## chalcopyrite AlAgSe2
HSEsol results
calculated band gap: 2.13 eV
experiment: band gap 2.5 eV

## orthorhombic In2Ru3B2 [Cmmm, #65]
DFT (r2SCAN) results
density of states within about 0.2 eV of the Fermi level: 0.532 states/eV per atom
shear modulus (Hill average): 62.89 GPa
Young's modulus (Hill average): 170.2 GPa
Poisson's ratio (Hill average): 0.353
longitudinal speed of sound in a polycrystal: 5.254 km/s
transverse speed of sound in a polycrystal: 2.503 km/s

## rhombohedral Al2Ga2As3Sb [R3m, #160]
GFN1-xTB (tight binding) results
shear modulus (Hill average): 23.58 GPa
Young's modulus (Hill average): 62.65 GPa
elastic constant C11: 95.55 GPa
elastic constant C12: 46.43 GPa
elastic constant C13: 37.99 GPa
elastic constant C33: 112.0 GPa

## orthorhombic Pd5SrGe2 [Immm, #71], at 12 gigapascals
optB86b-vdW results
density of states within about 0.2 eV of the Fermi level: 0.376 states/eV per atom

## tetragonal In3Co [P42/mnm, #136], ε_[110] = +1.5%, uniaxial
DFT (PBEsol) results
remark: doubtful: the average over energy may be far from the value at the Fermi level itself, and can even change the other way
density of states within about 0.4 eV of the Fermi level: 0.437 states/eV per atom

## monoclinic Cr2GaNaO8 [C2/m, #12], biaxial ε∥ = +1.2%, (100) plane
r2SCAN0 results
calculated band gap: 4.51 eV

## ZnPb4SSe4 [I4/m]
PET-MAD-S 1.6 (machine-learned potential) results
formation energy: -0.63 eV per atom

## trigonal InSiS3 [P-31m, #162], ε_[1-100] = +2%, uniaxial
DD-r2SCANH results
calculated smallest direct gap: 3.229 eV

## trigonal Hg2Cd2SSe3 [P3m1, #156]
Stillinger-Weber (force field) results
lowest optical phonon at the zone centre (negative if imaginary): 37.38 cm⁻¹

## Si2C3 [R3m], at 6 GPa
r2SCAN+rVV10 results
remark: doubtful: the cells may differ in a second way, such as a distortion that only some of them made, so their differences needn't come from the stated change
lattice constant c: 40.76 Å
density: 3.353 g/cm³
change in volume: -5.707 %

## tetragonal Pd2Pt2Co [I4/mmm, #139], at 10 gigapascals
PBEsol+DMFT results
largest lasting moment of a d shell in the paramagnet: 1.204 μB
largest instantaneous moment of a d shell: 1.768 μB
mass enhancement of the quasiparticles: 1.900

## cubic AgScKFrCl6 [F-43m, #216]
DFT (PBEsol) results
median energy of the optical transitions: 8.349 eV